Simulation summary

Q: What does r2SCAN+rVV10 give for ScHSSe (Cmc2₁, #36) (+1% biaxial strain in the (010) plane)?
A: The volume is 22.0 Å³/atom.

Q: What does DFT (PBEsol) give for HfZrNb₂O₈ (Cm, #8)?
A: The volume is 13.1 Å³/atom.

Task: estimate the hybrid DFT (HSE06) result for Li₂MgCdP₂ (P4̄m2, #115).
Answer: volume 18.3 Å³/atom

Q: What does DFT (LDA) give for MnAlSn (P4/nmm, #129) (spins parallel)?
A: The volume is 16.4 Å³/atom.

Task: estimate the DFT (r2SCAN) result for Ba2CaSe2F2 (P-4m2).
Answer: volume 26.9 Å³/atom

Task: estimate the DFT (r2SCAN) result for Pb₂MgSnS₄ (Pmm2, #25).
Answer: volume 24.0 Å³/atom

Q: What does DFT (PBEsol) give for NaLi₂Ba₃SbBi₂ (Amm2, #38)?
A: The volume is 33.0 Å³/atom.

Task: estimate the MACE-MPA-0 (machine-learned potential) result for Zr3AlN (Cmcm) (+3% uniaxial strain along [001]).
Answer: volume 17.5 Å³/atom

Task: estimate the DFT (PBEsol) result for V₄PbSiN₂ (P2/m, #10).
Answer: volume 12.4 Å³/atom

Task: estimate the vdW-DF-cx result for BaHfN2 (P4/nmm).
Answer: volume 17.7 Å³/atom

Q: What does DFT (r2SCAN) give for YAlGaN₃ (Imm2, #44)?
A: The volume is 11.0 Å³/atom.

Q: What does DFT (r2SCAN) give for HfSeH₂ (R3m, #160)?
A: The volume is 12.0 Å³/atom.

Q: What does PET-OMAD-S (machine-learned potential) give for GaAl₅SbAs₅ (Pmm2, #25)?
A: The volume is 23.8 Å³/atom.

Measurements on C2H4O2SSe (Pc) find a volume of 11.87 Å³/atom (173 K, diffraction).
Q: What does r2SCAN+D3(BJ) give for C₂H₄O₂SSe (Pc, #7)?
A: The volume is 11.5 Å³/atom.

Q: What does GFN1-xTB (tight binding) give for Ti₂Se₅S (Pm, #6)?
A: The volume is 18.0 Å³/atom.

Measurements on unstrained Zr3GeO8 (I-42m) find a volume of 10.91 Å³/atom (diffraction).
Q: What does DFT (r2SCAN) give for Zr₃GeO₈ (I4̄2m, #121) (+1.6% uniaxial strain along [001])?
A: The volume is 11.1 Å³/atom.

Q: What does DFT (r2SCAN) give for Ba4PBiS (I4mm) (at 1 GPa)?
A: The volume is 40.3 Å³/atom.

Q: What does hybrid DFT (HSE06) give for PbGe₃SSe₃ (Cm, #8)?
A: The volume is 24.5 Å³/atom.

Task: estimate the r2SCAN+D3(BJ) result for C₇H₈N₄Te (P2₁, #4) (-3% biaxial strain in the (010) plane).
Answer: volume 10.8 Å³/atom

Task: estimate the PET-OMat-S (machine-learned potential) result for Si3Ta2C2N3 (R3m) (at 16 GPa).
Answer: volume 8.8 Å³/atom

Q: What does rev-vdW-DF2 give for AlSBr (P2₁/m, #11)?
A: The volume is 26.3 Å³/atom.

Q: What does hybrid DFT (HSE06) give for AgInPb5 (P4/mmm)?
A: The volume is 29.9 Å³/atom.

Q: What does TM give for LaBi (P4/mmm, #123) (at 4.5 GPa)?
A: The volume is 29.2 Å³/atom.

Task: estimate the DFT (PBEsol) result for SrYFe₂O₅ (P4/mmm, #123).
Answer: volume 11.4 Å³/atom